DFT results

According to GGA-PBE, rock-salt ScN (Fm-3m) has a cell volume per atom of 11.5 Å3/atom. As measured, ScN (Fm-3m) has a volume of 11.39 Å³/atom (diffraction).
At the GGA-PBEsol level, tetragonal Al2YLaO6 (I-42m, no. 121) (under uniaxial strain of -4.5% in the [001] direction) shows a cell volume per atom of 10.3 Å3/atom.
According to GGA-PBE, cassiterite (SnO2) (-2% (001) biaxial strain) has a cell volume per atom of 12.3 Å3/atom. In the lab, unstrained SnO2 (P42/mnm) shows a volume of 11.91 Å³/atom (diffraction).
At the MACE-MPA-0+D3(BJ) (machine-learned potential) level, tetragonal PbBr2 (P42/mnm, no. 136) (+1% (001) biaxial strain) shows a cell volume per atom of 38.4 Å3/atom. When unstrained PbBr2 (Pnma) is measured, the volume is 30.32 Å³/atom (diffraction).
At the PET-OMat-S (machine-learned potential) level, marcasite-type RuTe2 (Pnnm, no. 58) shows a cell volume per atom of 23.4 Å3/atom. In experiments on RuTe2 (Pnnm), the volume is 22.66 Å³/atom (diffraction).
According to MS2, cubic ordered Na0.75Li0.25Br (P-43m, no. 215) has a cell volume per atom of 32.1 Å3/atom.
According to GGA-PBEsol, tetragonal VTi2HfO8 (P-4m2, no. 115) (+3.6% (001) biaxial strain) has a cell volume per atom of 12.1 Å3/atom.
At the PET-OMat-S (machine-learned potential) level, hexagonal ordered Ta0.4Nb0.6C (P-6m2, no. 187) shows a cell volume per atom of 11.7 Å3/atom.
According to PBE+U, tetragonal Zn10Ir3Eu2 (P4/mbm, no. 127) has a cell volume per atom of 17.9 Å3/atom.
According to PET-OMat-S+D3(BJ) (machine-learned potential), orthorhombic ordered W0.75Mo0.25Se2 (Pmm2, no. 25) (under uniaxial strain of +2.4% in the [010] direction) has a cell volume per atom of 20.4 Å3/atom.
According to GFN1-xTB (tight binding), β-Si3N4 (starting from the P63/m structure) has a cell volume per atom of 11.3 Å3/atom. Measurements on it find a volume of 10.39 Å³/atom (150 K, diffraction).
According to GFN1-xTB (tight binding), tetragonal ordered Hf0.25Ti0.75N (P4/mmm, no. 123) (-1% (001) biaxial strain) has a cell volume per atom of 9.3 Å3/atom.
According to AM05, ZrWN2 (P-6) (-1% biaxial strain in the (10-10) plane) has a cell volume per atom of 11.4 Å3/atom.
At the GGA-PBE level, rhombohedral ordered Na0.5Li0.5Ta0.5Nb0.5O3 (R3, no. 146) shows a cell volume per atom of 11.7 Å3/atom.
At the PET-OMat-S (machine-learned potential) level, α-V2O5 (Pmmn, no. 59) (remark: doubtful: it relaxed to a cell whose proportions differ from the given one's by over 8%) shows a cell volume per atom of 14.1 Å3/atom. As measured, V2O5 (Pmmn) has a volume of 12.91 Å³/atom (diffraction).
At the r²SCAN level, trigonal ordered In0.25Sc0.25Al0.5N (P3m1, no. 156) (+1% (10-10) biaxial strain) shows a cell volume per atom of 12.8 Å3/atom.
According to SevenNet-0 (machine-learned potential), cubic ordered KTa0.5Nb0.5O3 (Fm-3m, no. 225) has a cell volume per atom of 13.2 Å3/atom.
According to GGA-PBEsol, rhombohedral ordered Sn0.2Si0.8C (R3m, no. 160) (+2.4% (11-20) biaxial strain) has a cell volume per atom of 11.9 Å3/atom.
At the GGA-PBE level, monoclinic ordered Si3.5Ge1.5C2 (Cm, no. 8) (under uniaxial strain of +3% in the [001] direction) shows a cell volume per atom of 14.6 Å3/atom.
At the SevenNet-0 (machine-learned potential) level, tetragonal ReMnBa2Sb4 (I-4m2, no. 119) shows a cell volume per atom of 30.0 Å3/atom.
At the r²SCAN level, monoclinic Ga3In4As3Sb4 (Cm, no. 8) (under 1.5 GPa pressure) shows a cell volume per atom of 28.7 Å3/atom.
According to PET-MAD-S 1.6+D3(BJ) (machine-learned potential), trigonal ordered Hg0.5Mg0.25Zn0.25S (P3m1, no. 156) (ordered, space group P3m1, 40% unlike pairs) has a cell volume per atom of 23.1 Å3/atom.
According to GGA-PBE, orthorhombic MoNb5N6 (Amm2, no. 38) (under uniaxial strain of +1% in the [010] direction) has a cell volume per atom of 10.7 Å3/atom.
At the rev-vdW-DF2 level, 3R-MoS2 shows a cell volume per atom of 18.0 Å3/atom. In experiments on it, the volume is 17.68 Å³/atom (diffraction).